PET-OMat-S (machine-learned potential) predicts that LuZrSi2 in Amm2 has a V/N of 18.9 A^3/atom.
SevenNet-0 (machine-learned potential) predicts that γ′-Ni3Al in Pm-3m has a K_0 of 171 GPa. Experimentally, it has a bulk modulus of 165 GPa (powder, energy-dispersive XRD in diamond anvil cell).
DFT (r2SCAN) gives triclinic ordered MgSn₀.₇₅Ge₀.₂₅As₂ in P1, no. 1 (+2% [001] uniaxial strain, lateral dimensions fixed) a calculated lowest direct band-gap energy E_dir of 0.970 eV.
PET-OMAD-S (machine-learned potential) gives Pt5Pd2Zn in I4/mmm (-1.2% biaxial strain in the (100) plane) a V/N of 14.5 A^3/atom.